AlHTe (space group Pmn21); an optimally tuned hybrid with spin-orbit coupling; calculated band-gap energy: 4.47 eV
PbSb2O6-type manganese antimonate; HSE06 hybrid DFT; calculated minimum direct band gap: 2.87 eV; vs measured: MnSb2O6 (P321): band gap 1.78 eV (nanostructure, photoacoustic spectroscopy)